Calculations on Bi2 Si2 Y5 in Cmce, orthorhombic with r2SCAN+rVV10 yield a volume of 26.6 Å³ per atom.

With DFT (r2SCAN), we obtain for Co1 Fe4 Ge1 in P4/mmm, tetragonal a volume of 12.0 Å³ per atom.

With r2SCAN+rVV10, we obtain for thallium tungstate (Tl2WO4) in P-3m1, trigonal a volume of 19.3 Å³ per atom.

Calculations on LiSmMo2O8 in P2/c with DFT (r2SCAN) yield a volume of 12.4 Å³ per atom.

Calculations on Hg2Tl7 in P-3m1 with r2SCAN+rVV10 yield a volume of 28.4 Å³ per atom.

With DFT (r2SCAN), we obtain for Cs1 H3 Mn1 in P63/mmc, hexagonal a volume of 18.2 Å³ per atom.

Calculations on beta-lead tellurite with r2SCANh yield a volume of 17.2 Å³ per atom. Measurements on PbTeO3 (C2/c) find a volume of 17.46 Å³/atom (295 K, diffraction).

With DFT (r2SCAN), we obtain for Be1 Te2 Zn1 in P-4m2, tetragonal a volume of 25.6 Å³ per atom.

Calculations on Cd1 In1 Sb1 Te1 in Pmn21, orthorhombic with r2SCAN+rVV10 yield a volume of 34.7 Å³ per atom.

With DFT (r2SCAN), we obtain for Mg1 O4 Pt1 Zn1 in Imma, orthorhombic a volume of 11.0 Å³ per atom.

Calculations on Tl2Cu3(SeO3)6 in P-1 with r2SCAN+U yield a volume of 14.4 Å³ per atom. In experiments on Tl2Cu3(SeO3)6 (P-1), the volume is 14.19 Å³/atom (diffraction).

Calculations on Nb1 P1 Rh1 in Pnma, orthorhombic with DFT (r2SCAN) yield a volume of 14.2 Å³ per atom.

With r2SCAN+rVV10, we obtain for Al2S3 in R-3c a volume of 17.1 Å³ per atom.

With r2SCAN+rVV10, we obtain for C2 Nb1 Th1 in Pnma, orthorhombic a volume of 15.0 Å³ per atom.

Calculations on C3 Hf1 Ti2 in Immm, orthorhombic (without spin polarization) with DFT (r2SCAN) yield a volume of 11.0 Å³ per atom.

Calculations on face-centered cubic nickel with DFT (r2SCAN) yield a volume of 10.5 Å³ per atom. As measured, it has a volume of 10.94 Å³/atom (diffraction).

With hybrid DFT (HSE06), we obtain for Bi2 O7 Te2 in C2/m, monoclinic a volume of 17.6 Å³ per atom.

Calculations on Ba3V2O7 in I4/mmm with DFT (r2SCAN) yield a volume of 13.8 Å³ per atom.

Calculations on Au1 Ba1 Zn1 in P63/mmc, hexagonal with DFT (r2SCAN) yield a volume of 27.9 Å³ per atom.

Calculations on F6 Mn1 Sn1 in R-3, rhombohedral with DFT (r2SCAN) yield a volume of 14.4 Å³ per atom. When F6 Mn1 Sn1 (R-3) is measured, the volume is 14.93 Å³/atom (diffraction).

Calculations on F6 Fe1 Tl1 in R-3, rhombohedral with hybrid DFT (HSE06) yield a volume of 15.3 Å³ per atom.

Calculations on Ba2 O8 Pb3 in C2/m, monoclinic with DFT (r2SCAN) yield a volume of 17.8 Å³ per atom.

Calculations on Al1 Sn2 Zr5 in I4/mcm, tetragonal with DFT (r2SCAN) yield a volume of 21.8 Å³ per atom.

With DFT (r2SCAN), we obtain for As5 Li11 Zr1 in Cm, monoclinic a volume of 17.4 Å³ per atom.

With DFT (r2SCAN), we obtain for EuGe2-type strontium digermanide a volume of 25.4 Å³ per atom. When SrGe2 (P-3m1) is measured, the volume is 25.11 Å³/atom (diffraction).

Calculations on Cu2 Li2 P2 Sr1 in R-3m, rhombohedral with DFT (r2SCAN) yield a volume of 16.3 Å³ per atom.

Calculations on Ag2MgGeSe4 in I-4 with r2SCAN+rVV10 yield a volume of 25.4 Å³ per atom.

Calculations on Ca2Pt2Ag in Immm with DFT (r2SCAN) yield a volume of 21.5 Å³ per atom.

Calculations on Ge6 Ir7 Y4 in Im-3m, cubic with r2SCAN+rVV10 yield a volume of 17.0 Å³ per atom.

Calculations on Ruddlesden–Popper Sr3Ti2O7 in I4/mmm, tetragonal with PBE0 yield a volume of 12.8 Å³ per atom. In experiments on it, the volume is 12.92 Å³/atom (diffraction).

With DFT (r2SCAN), we obtain for Cd1 Mg1 S4 Zn2 in I-4, tetragonal a volume of 21.7 Å³ per atom.

With HSEsol, we obtain for Cu1 Rb2 S4 Ta1 in Fddd, orthorhombic a volume of 27.7 Å³ per atom. In experiments on it, the volume is 28.19 Å³/atom (diffraction).